* S8 Sn2 Ti1 Zr1, atomically thin sheet, biaxially strained in plane by +1.5%: DFT (PBE) calculated smallest direct gap 0.998 eV
* wurtzite aluminum antimonide (space group P6_3mc, No. 186), -0.75% biaxial strain parallel to (0001): GW (G0W0 from LDA) calculated smallest direct gap 1.493 eV [experiment: AlSb (F-43m): smallest direct gap = 2.22 eV (single crystal, 300 K, p-type, electroreflectance)]
* Ge1 Mg2 N4 Si1 (space group Pc, No. 7), [100]–[010] shear strain: +4.5%: DFT (r2SCAN) calculated smallest direct gap 4.203 eV
* hafnium oxide (space group P3_121, No. 152), [11-20]–[1-100] shear strain: +3%: HSE06@PBE calculated smallest direct gap 6.122 eV [experiment: unstrained HfO2 (monoclinic, P21/c): smallest direct gap = 5.61 eV (powder, 300 K, diffuse reflectance)]
* In4TeSe2S (space group P3m1): GW (G0W0 from PBE) calculated smallest direct gap 0.717 eV
* Cd1 Hg1 S4 Zn2 (space group P3m1, No. 156), +2.4% biaxial strain parallel to (0001): GW (G0W0 from PBE) calculated smallest direct gap 1.422 eV
* Cs1 Fe1 S2 (space group Immm, No. 71): r²SCAN+rVV10 calculated smallest direct gap 1.612 eV
* Cd1 S1 Se1 Zn1 (space group Pmm2, No. 25), +3.6% [010] uniaxial strain, lateral dimensions fixed: HSE06@PBE calculated smallest direct gap 1.722 eV [experiment: Cd0.5Zn0.5S0.5Se0.5 (wurtzite, P63mc): band gap = 2.43 eV (film, 300 K, optical transmission)]
* Pb2AlSbO6 (space group P4/mmm): DFT (r2SCAN) calculated smallest direct gap 1.530 eV
* Ni1 Pt1 Sn2 Zr2 (space group R3m, No. 160), ε_[1-100] = -1.5%, uniaxial: GW (G0W0 from PBE) calculated smallest direct gap 1.270 eV
* theta-alumina (space group C2/m, No. 12), ε_[001] = +1%, uniaxial: HSE06@PBE calculated smallest direct gap 6.779 eV [experiment: unstrained Al2O3 (R-3c): band gap = 8.8 eV]
* ordered Sn0.2Si0.8C (space group P3m1, No. 156), +1.6% biaxial strain parallel to (0001): GFN1-xTB (tight binding) calculated smallest direct gap 2.757 eV
* Al1 Ga2 P3 (space group P3m1, No. 156), +2.4% biaxial strain parallel to (0001): DFT (PBEsol) calculated smallest direct gap 1.162 eV
* Bi1 Mg2 Rb2 Sb1 (space group P4mm, No. 99), ε_[001] = -2%, uniaxial: GW (G0W0 from PBE) calculated smallest direct gap 1.118 eV
* titanium orthosilicate (space group P-42_1m, No. 113): r²SCAN+D3(BJ)-ATM calculated smallest direct gap 2.035 eV
* Hg1 P2 (space group P2_1/c, No. 14), keeping the ZnP2 lattice: DFT (r2SCAN) calculated smallest direct gap 0.944 eV